Formula; Symmetry; System; Theory; Remark; Cell volume per atom [Å3/atom]; measured
BiSb₃Se₄Te₂; Pm, No. 6; +3% equibiaxial strain in (001); PBE+D3(BJ); -; 29.1; -
Rb₂HgCrF₆; Fm3̄m, No. 225; -; DFT-PBE; doubtful; 20.5; -
tin disulfide; Fd3̄m, No. 227; -; PET-OMat-S+D3(BJ) (machine-learned potential); -; 23.0; -
PtCuSn₂; P3̄m1, No. 164; -; WC; -; 19.6; -
HfRh₃; Pm3̄m, No. 221; 8 GPa; PET-MAD-S 1.6 (machine-learned potential); -; 14.5; HfRh3 (Pm-3m) at ambient pressure: volume = 14.96 Å³/atom (diffraction)
Cd₈S₇Se; P3m1, No. 156; +1.5% strain applied along the [11̄00] axis; PET-OMAD-S (machine-learned potential); -; 25.2; -
Nb5Ge3; I4/mcm; +1% biaxial strain in the (001) plane; DFT-PBE; -; 17.2; -
TaWO₄; Cmmm, No. 65; -; revPBE; -; 11.8; -
HfWC; P3m1, No. 156; -; PET-OMAD-S (machine-learned potential); -; 13.8; -
CuPt-ordered InGaSb₂; R3m, No. 160; -; DFT-PBE; -; 33.2; -
K₂CuSb; Cmcm, No. 63; -2% equibiaxial strain in (001); PET-OMAD-S (machine-learned potential); -; 30.7; -
TiSn₃S₇Se; P3m1, No. 156; -; rev-vdW-DF2; -; 22.6; -
NiAs-type PtSn; -; -2% strain applied along the [112̄0] axis; MACE-MPA-0 (machine-learned potential); -; 20.8; unstrained PtSn (P63/mmc): volume = 19.78 Å³/atom (diffraction)
Pb₂HfTiO₆; P4/mmm, No. 123; -; DFT-PBE; -; 13.5; -
HfGe₃O₈; Cmmm, No. 65; -; SevenNet-0 (machine-learned potential); -; 10.5; -
potassium peroxide; P6̄2m, No. 189; -; DFT-PBE; -; 19.1; KO (Cmce): volume = 19.10 Å³/atom (diffraction)
Ge₃C; P3m1, No. 156; -0.8% strain applied along the [112̄0] axis; DFT-PBEsol; -; 17.0; -
GaNbC2; P63mc; -; PET-OMAD-S (machine-learned potential); -; 13.3; -
RuCu₉Al₂; P3̄m1, No. 164; 2.5 GPa; DFT-r2SCAN; -; 11.9; -
CaMgGe; F-43m; -; DFT (LDA); -; 24.1; -
diplatinum silicide; P6̄2m, No. 189; +2.4% strain applied along the [0001] axis; DFT-PBE; -; 14.9; unstrained Pt2Si (I4/mmm): volume = 15.49 Å³/atom (diffraction)
Ga₂Al₂P₃Sb; Pm, No. 6; -; DFT-r2SCAN; -; 22.3; -
Cr₂Ni₁₂P₇; P6̄, No. 174; -; DFT-PBE; -; 11.5; -
CSi₄; Cm, No. 8; -; DFT-PBE; -; 15.7; -
NaBiTe₂; I4₁/amd, No. 141; -; DFT (LDA); -; 30.8; -
Zr₃Co₈Al; R3m, No. 160; -3.6% strain applied along the [0001] axis; DFT-PBE; -; 13.2; -
zinc-blende TiC; F-43m; -; AM05; -; 12.8; TiC (Fm-3m): volume = 10.13 Å³/atom (diffraction)
K₂NaCl₃; P3̄m1, No. 164; +1.5% equibiaxial strain in (0001); MACE-MPA-0 (machine-learned potential); -; 29.8; -
Ca2LaCP; P4mm; at 4 GPa; MACE-MPA-0 (machine-learned potential); doubtful: it relaxed to a cell whose proportions differ from the given one's by over 8%; 23.0; -
senarmontite (antimony trioxide); -; -; r2SCAN+D4; -; 17.0; volume = 17.34 Å³/atom (diffraction)
pyrochlore cadmium osmate; -; -1% strain applied along the [111] axis; PET-OMAD-S (machine-learned potential); -; 11.8; -
CdMnSe₂; Cm, No. 8; -; PET-OMat-S (machine-learned potential); -; 27.8; -